Simulation summary

Task: estimate the DFT-LDA result for CaMg5N2Bi2 (I4/mmm).
Answer: bulk modulus 80 GPa

Task: estimate the HISS result for intermetallic Co2Sn3 (P-3m1).
Answer: lowest optical phonon at the zone centre (negative if imaginary) 112.8 cm⁻¹

Task: estimate the PET-MAD-S 1.6 (machine-learned potential) result for φ-AgIn2 (I4/mcm) (at 2 GPa) (remark: without LO-TO splitting).
Answer: highest zone-center phonon 181 cm⁻¹

Q: What does r²SCAN give for FePbF6 (iron lead fluoride) (R-3) (on the lattice of FeSnF6)?
A: The density of states within about 0.2 eV of the Fermi level is 0.123 states/eV per atom, the spin polarisation near the Fermi level is -60.14 % and the largest spin moment on one atom is 4.038 μB.

Task: estimate the HSE result for wurtz-stannite MgCu2SiSe4 (+4.5% shear strain between [010] and [100]).
Answer: calculated band gap 2.08 eV

Q: What does HSE give for rock-salt TiC (Fm-3m) (+1% uniaxial strain along [111])?
A: The volume is 10.0 Å³ per atom.
As measured, unstrained TiC (Fm-3m) has a volume of 10.13 Å³/atom (diffraction).

Task: estimate the HSE result for V2SiMoC4 (P3m1) (-1.5% biaxial strain in the (0001) plane).
Answer: volume 11.1 Å³ per atom

Q: What does HSE give for intermetallic W2CoNi (Pmm2)?
A: The lowest optical phonon at the zone centre (negative if imaginary) is 69.73 cm⁻¹.